Simulation summary

vdW-DF2 gives a neutral niobium vacancy in orthorhombic Bi₃NbO₇ [#20] (simulation box of 44 atoms) a calculated maximum bandgap in the neighbourhood of the Fermi energy of 1.399 eV and a calculated HOMO-LUMO gap of 0.000 eV.

PBE0-1/3 gives monoclinic Mg₂Cd₆S₃Se₅ [#8] a calculated maximum bandgap in the neighbourhood of the Fermi energy of 3.214 eV and a calculated HOMO-LUMO gap of 3.214 eV.

hybrid DFT (HSE06) predicts that Na substituting for Ca in CaV2O5 [P21/m] (1 in 4) (remark: doubtful) has a calculated maximum bandgap in the neighbourhood of the Fermi energy of 2.369 eV, a net magnetic moment of the simulation cell (spin only) of 0.000 μ_B and a maximum local spin moment of 0.999 μ_B.

DFT (r2SCAN) predicts that orthorhombic MgSc₂SnN₄ [#25] has a calculated maximum bandgap in the neighbourhood of the Fermi energy of 1.064 eV and a calculated HOMO-LUMO gap of 1.064 eV.

r2SCANh predicts that substitutional bismuth on the niobium site in fergusonite gadolinium orthoniobate (1 of 4 replaced) has a calculated maximum bandgap in the neighbourhood of the Fermi energy of 3.428 eV, a calculated HOMO-LUMO gap of 3.428 eV, a net magnetic moment of the simulation cell (spin only) of 28 μ_B and a maximum local spin moment of 6.949 μ_B. In experiments on undoped GdNbO4 (monoclinic fergusonite, C2/c), the band gap is 4.93 eV (powder, UV-vis diffuse reflectance).

vdW-DF-C09 predicts that hexagonal Tl₃CO₃F [#176] has a calculated maximum bandgap in the neighbourhood of the Fermi energy of 2.425 eV and a calculated HOMO-LUMO gap of 2.425 eV.

DFT (LDA) predicts that substitutional nitrogen on the arsenic site in orthorhombic B₄PAsSb₂ [#25] (1 of 8 replaced) has a calculated maximum bandgap in the neighbourhood of the Fermi energy of 0.202 eV and a calculated HOMO-LUMO gap of 0.202 eV.

DD-RSH-CAM gives neutral interstitial oxygen in cubic Cs₂LuAgBr₆ [#225] (simulation box of 30 atoms) a calculated maximum bandgap in the neighbourhood of the Fermi energy of 5.749 eV and a calculated HOMO-LUMO gap of 5.749 eV.

hybrid DFT (HSE06) predicts that orthorhombic MgB₂C₂ [#58] has a calculated maximum bandgap in the neighbourhood of the Fermi energy of 2.252 eV and a calculated HOMO-LUMO gap of 2.252 eV.

r2SCANh+SOC gives orthorhombic AlBNP [#26] a calculated maximum bandgap in the neighbourhood of the Fermi energy of 1.602 eV and a calculated HOMO-LUMO gap of 1.602 eV.

HSE06+D3(BJ) predicts that substitutional gadolinium on the hafnium site in 1T-hafnium(IV) sulfide (1 of 9 replaced) has a calculated maximum bandgap in the neighbourhood of the Fermi energy of 1.370 eV and a calculated HOMO-LUMO gap of 0.000 eV. As measured, undoped HfS2 (P-3m1) has a band gap of 1.9 eV.

hybrid DFT (HSE06) predicts that a neutral oxygen vacancy (site 3 of 4) in monoclinic Ba₂YB₂O₆Cl [#11] (simulation box of 48 atoms) (remark: doubtful) has a calculated maximum bandgap in the neighbourhood of the Fermi energy of 3.044 eV.

CAM-B3LYP predicts that monoclinic ordered Ga₀.₃₇₅Al₀.₆₂₅As [#6] has a calculated maximum bandgap in the neighbourhood of the Fermi energy of 4.539 eV and a calculated HOMO-LUMO gap of 4.539 eV.

hybrid DFT (HSE06) gives a neutral gallium antisite on the aluminum site (site 1 of 2) in triclinic InGa₅Al₂Sb₈ [#1] (simulation box of 32 atoms) a calculated maximum bandgap in the neighbourhood of the Fermi energy of 0.576 eV and a calculated HOMO-LUMO gap of 0.576 eV.

HSEsol gives an atomically thin sheet of Y₂GeCl₂ a calculated maximum bandgap in the neighbourhood of the Fermi energy of 0.489 eV and a calculated HOMO-LUMO gap of 0.489 eV.

HSE03 predicts that rhombohedral TaTe₂H [#160] has a calculated maximum bandgap in the neighbourhood of the Fermi energy of 1.636 eV and a calculated HOMO-LUMO gap of 1.636 eV.

BEEF-vdW gives RbK3Na2As2 [P3m1] a calculated maximum bandgap in the neighbourhood of the Fermi energy of 0.226 eV and a calculated HOMO-LUMO gap of 0.226 eV.

hybrid DFT (HSE06) gives Sb substituting for Sc in zircon-type ScVO4 [I41/amd] (1 in 6) a calculated maximum bandgap in the neighbourhood of the Fermi energy of 2.647 eV and a calculated HOMO-LUMO gap of 2.647 eV. When undoped ScVO4 (I41/amd) is measured, the optical gap is 3.49 eV (77 K, lowest band of the luminescence excitation spectrum).

DFT (PBEsol) predicts that a neutral manganese vacancy in tetragonal CsLiMnTe₂ [#119] (simulation box of 45 atoms) (remark: not the ground state) has a calculated maximum bandgap in the neighbourhood of the Fermi energy of 0.406 eV and a calculated HOMO-LUMO gap of 0.000 eV.

hybrid DFT (HSE06) gives monoclinic MgCdSSe [#8] a calculated maximum bandgap in the neighbourhood of the Fermi energy of 2.605 eV and a calculated HOMO-LUMO gap of 2.605 eV.

DFT (r2SCAN) predicts that trigonal Ba₃SrNb₂O₉ [#164] has a calculated maximum bandgap in the neighbourhood of the Fermi energy of 3.445 eV and a calculated HOMO-LUMO gap of 3.445 eV.

HISS gives substitutional chlorine on the sulfur site (next to 1 Sb) in triclinic Rb₂Ba₃Cu₂Sb₂S₁₀ [#2] (1 of 20 replaced) (remark: doubtful) a calculated maximum bandgap in the neighbourhood of the Fermi energy of 1.409 eV.

DFT (r2SCAN) gives substitutional lanthanum on the hafnium site in scheelite-type hafnium germanate (1 of 4 replaced) a calculated maximum bandgap in the neighbourhood of the Fermi energy of 4.581 eV and a calculated HOMO-LUMO gap of 0.000 eV.

hybrid DFT (HSE06) predicts that substitutional tin on the indium site (next to 4 P) in monoclinic In₂Al₅P₄Sb₃ [#8] (10% Sn-doped) has a calculated maximum bandgap in the neighbourhood of the Fermi energy of 0.566 eV, a calculated HOMO-LUMO gap of 0.566 eV, a net magnetic moment of the simulation cell (spin only) of 1 μ_B and a maximum local spin moment of 0.162 μ_B.